Simulation summary

formula; space group; case; expt.; method; volume per atom [Å^3/atom]
CaYPt2; P4/mmm; -1.5% uniaxial strain along [001]; -; r2SCAN meta-GGA; 21.0
Cd2MgBeTe3Se; Cm, No. 8; -; -; DFT (PBEsol); 28.9
Cu2Sn3Al; Fmm2, No. 42; -1.2% axial strain in the [010] direction; -; r2SCAN meta-GGA; 19.0
ordered In0.5Ga0.5Br3; C2, No. 5; -; -; rVV10; 30.0
SnPtSeS2; C2/m, No. 12; -1.5% isotropic strain within the (010) plane; -; r2SCAN+rVV10; 23.9
BeTa; Cmcm; -; -; r2SCAN meta-GGA; 13.0
Heusler AlCo2Ta; -; -1.5% isotropic strain within the (001) plane; -; EAM (force field); 13.8
PdKCsI3Cl; Pm, No. 6; -; -; r2SCAN meta-GGA; 42.8
ZnAuNiY; R3m, No. 160; +2.25% isotropic strain within the (0001) plane; -; r2SCAN meta-GGA; 18.6
alpha-quartz GeO2; P3121; -3% biaxial strain in the (0001) plane; unstrained GeO2 (P3221): volume = 13.53 Å³/atom (diffraction); DFT-LDA; 12.0
HgGeF6; R-3, No. 148; -; -; MACE-MPA-0+D3(BJ) (machine-learned potential); 13.8
SnZnKRb; P2_1/m, No. 11; +1.2% isotropic strain within the (001) plane; -; HSE06 hybrid DFT; 38.7
ordered Sn0.5Ge2.5N4; F-43m, No. 216; -1.6% isotropic strain within the (001) plane; -; BEEF-vdW; 10.7
AgYS2; Pmm2, No. 25; -; -; DFT (PBEsol); 20.1
ordered BeZnTe0.5Se1.5; Pm, No. 6; -; -; r2SCAN meta-GGA; 21.2
Al2GeS; I-42d, No. 122; -1.5% isotropic strain within the (110) plane; -; SG4; 21.2
SrLa2SnO6; R3; at 4 GPa; -; WC; 15.1
Ga2Co3Ge; Cmmm, No. 65; -; -; DFT (PBEsol); 11.6
ordered AlAs0.5Sb0.5; R3m, No. 160; +1% axial strain in the [11-20] direction; -; r2SCAN meta-GGA; 26.3
NiCoZrHf; Amm2, No. 38; -; -; rev-vdW-DF2; 15.9
VNbMoP3; R3; -; -; HSE06 hybrid DFT; 14.3
V2CSn; R-3m, No. 166; -; -; DFT (PBEsol); 13.4
Co2LaSbAs; Fmm2, No. 42; -; -; r2SCAN meta-GGA; 18.8
SnGe5; Imm2, No. 44; +3% isotropic strain within the (010) plane; -; HSE06 hybrid DFT; 26.0
Ca2CN2O; R-3m; -; -; DFT (PBEsol); 13.7
ordered CaAl0.5Ga1.5Te4; Pm, No. 6; -; -; DFT (PBEsol); 30.2
GaAlP2; P21/m; -; -; DFT (PBEsol); 20.6
NbKSe2; P6_3/mmc, No. 194; -; volume = 22.34 Å³/atom (diffraction); DFT (PBEsol); 22.2
ordered GaAs0.5P0.5; P-4m2, No. 115; m/n superlattice, m = 4, n = 4; -; r2SCAN meta-GGA; 21.5
Al4CuAg2; P4/mmm, No. 123; -; -; PET-MAD-S 1.6 (machine-learned potential); 16.3
CdHgZn2S4; R3m; -4.5% uniaxial strain along [11-20]; -; DFT-LDA; 21.1
ordered In0.5Ga0.5N; R-3m, No. 166; -; -; PET-MAD-S 1.6 (machine-learned potential); 11.0